DFT results

compound; symmetry; method; remark; result; observed
FeSb8(BF4)7F36; Pm; r2SCAN+rVV10; the magnetic order is undecided; "highest magnetic moment on any atom 3.00 Bohr magnetons; saturation magnetization 0.03 T; magnetic energy difference ΔE = E_other − EFM (lowest-energy other order) 0.0 meV per magnetic atom"; -
LiV6O7; R-3; HSE; -; "highest magnetic moment on any atom 2.14 Bohr magnetons; saturation magnetization 0.09 T; magnetic energy difference ΔE = E_other − EFM (lowest-energy other order) -282 meV per magnetic atom"; -
FeNi24Ga4Ge3; Pm-3m; r²SCAN; -; "highest magnetic moment on any atom 3.27 Bohr magnetons; saturation magnetization 0.37 T; abs((N_↑ − N_↓)/(N_↑ + N_↓)) at EF 64 %"; -
LaCo3Ni2; P6/mmm; r²SCAN; the magnetic order is undecided; "highest magnetic moment on any atom 1.80 Bohr magnetons; saturation magnetization 0.69 T; abs((N_↑ − N_↓)/(N_↑ + N_↓)) at EF 70 %; magnetic energy difference ΔE = E_other − EFM (lowest-energy other order) 0.0 meV per magnetic atom"; -
NaCu3O4; Pmmm; r²SCAN; the magnetic order is undecided; "highest magnetic moment on any atom 0.42 Bohr magnetons; saturation magnetization 0.00 T; abs((N_↑ − N_↓)/(N_↑ + N_↓)) at EF 0.00 %; magnetic energy difference ΔE = E_other − EFM (lowest-energy other order) -3 meV per magnetic atom"; -
ilmenite-type nickel titanium oxide; -; r²SCAN; -; "highest magnetic moment on any atom 1.62 Bohr magnetons; saturation magnetization 0.00 T; magnetic energy difference ΔE = E_other − EFM (lowest-energy other order) -5 meV per magnetic atom"; ordered moment = 2.25 μB (ilmenite, for Ni), saturation moment per atom = 0.446 μB (in a saturating field, 1.5 K, pulsed-field magnetisation)
MnBrCl; Pmmn; r2SCAN+rVV10; -; "highest magnetic moment on any atom 4.23 Bohr magnetons; saturation magnetization 0.00 T; magnetic energy difference ΔE = E_other − EFM (lowest-energy other order) -75 meV per magnetic atom"; -
MgCo2Ge; Fm-3m; r²SCAN; -; "highest magnetic moment on any atom 0.90 Bohr magnetons; saturation magnetization 0.00 T; abs((N_↑ − N_↓)/(N_↑ + N_↓)) at EF 0.00 %; magnetic energy difference ΔE = E_other − EFM (lowest-energy other order) -51 meV per magnetic atom"; -
ThPaO4; Fd-3m; r²SCAN; -; "highest magnetic moment on any atom 0.74 Bohr magnetons; saturation magnetization 0.14 T; magnetic energy difference ΔE = E_other − EFM (lowest-energy other order) 8 meV per magnetic atom"; -
Mn12P23S; P1; r²SCAN; the magnetic order is undecided; "highest magnetic moment on any atom 2.74 Bohr magnetons; saturation magnetization 0.01 T; abs((N_↑ − N_↓)/(N_↑ + N_↓)) at EF 5 %; magnetic energy difference ΔE = E_other − EFM (lowest-energy other order) -36.1 meV per magnetic atom"; -
Fe6SiSb3; P63/m; r²SCAN; -; "highest magnetic moment on any atom 2.70 Bohr magnetons; saturation magnetization 1.07 T; abs((N_↑ − N_↓)/(N_↑ + N_↓)) at EF 45 %; magnetic energy difference ΔE = E_other − EFM (lowest-energy other order) 71 meV per magnetic atom"; -
TaCo4Ga3; Pmmn; r²SCAN; -; "highest magnetic moment on any atom 0.90 Bohr magnetons; saturation magnetization 0.31 T; abs((N_↑ − N_↓)/(N_↑ + N_↓)) at EF 20 %; magnetic energy difference ΔE = E_other − EFM (lowest-energy other order) 15 meV per magnetic atom"; -
Mg4Mo3O12; Pnma; r2SCAN+U; -; "highest magnetic moment on any atom 0.46 Bohr magnetons; saturation magnetization 0.00 T; magnetic energy difference ΔE = E_other − EFM (lowest-energy other order) -2 meV per magnetic atom"; -
chromium diselenide (CrSe2); C2/m; r²SCAN; the magnetic order is undecided; "highest magnetic moment on any atom 2.52 Bohr magnetons; saturation magnetization 0.00 T; abs((N_↑ − N_↓)/(N_↑ + N_↓)) at EF 0.00 %"; -
LiSr23Zr4O32; Cm; PBE0; the magnetic order is undecided; "highest magnetic moment on any atom 0.34 Bohr magnetons; saturation magnetization 0.01 T"; -
Ti3RuO8; Pmmm; r²SCAN; -; "highest magnetic moment on any atom 1.07 Bohr magnetons; saturation magnetization 0.00 T; magnetic energy difference ΔE = E_other − EFM (lowest-energy other order) -46 meV per magnetic atom"; -
KSr2Nb3Os8Sn5; P4/mmm; r²SCAN; -; "highest magnetic moment on any atom 0.06 Bohr magnetons; saturation magnetization 0.01 T; abs((N_↑ − N_↓)/(N_↑ + N_↓)) at EF 63 %"; -
Pb15TcO16; I4mm; r²SCAN; the magnetic order is undecided; "highest magnetic moment on any atom 1.77 Bohr magnetons; saturation magnetization 0.05 T; magnetic energy difference ΔE = E_other − EFM (lowest-energy other order) 0.0 meV per magnetic atom"; -
Fe2Co2NiAl5; R-3m; r²SCAN; the magnetic order is undecided; "highest magnetic moment on any atom 0.28 Bohr magnetons; saturation magnetization 0.00 T; abs((N_↑ − N_↓)/(N_↑ + N_↓)) at EF 0.00 %; magnetic energy difference ΔE = E_other − EFM (lowest-energy other order) 0.0 meV per magnetic atom"; -
VMn8Si2B9; Cmcm; r²SCAN; the magnetic order is undecided; "highest magnetic moment on any atom 2.28 Bohr magnetons; saturation magnetization 0.00 T; abs((N_↑ − N_↓)/(N_↑ + N_↓)) at EF 0.00 %; magnetic energy difference ΔE = E_other − EFM (lowest-energy other order) -16 meV per magnetic atom"; -
MoSi6PSe8S8; P1; r2SCAN+rVV10; -; "highest magnetic moment on any atom 1.91 Bohr magnetons; saturation magnetization 0.06 T"; -
CsTi2OTe2; P4/mmm; r²SCAN; -; "highest magnetic moment on any atom 0.68 Bohr magnetons; saturation magnetization 0.00 T; abs((N_↑ − N_↓)/(N_↑ + N_↓)) at EF 0.00 %; magnetic energy difference ΔE = E_other − EFM (lowest-energy other order) -41 meV per magnetic atom"; -
Mn6Ni5CuAl4; R3m; r²SCAN; -; "highest magnetic moment on any atom 3.70 Bohr magnetons; saturation magnetization 0.65 T; abs((N_↑ − N_↓)/(N_↑ + N_↓)) at EF 30 %; magnetic energy difference ΔE = E_other − EFM (lowest-energy other order) -99 meV per magnetic atom"; -
MgIr2O6; P42/mnm; r²SCAN; -; "highest magnetic moment on any atom 0.38 Bohr magnetons; saturation magnetization 0.00 T; abs((N_↑ − N_↓)/(N_↑ + N_↓)) at EF 0.00 %; magnetic energy difference ΔE = E_other − EFM (lowest-energy other order) -11 meV per magnetic atom"; -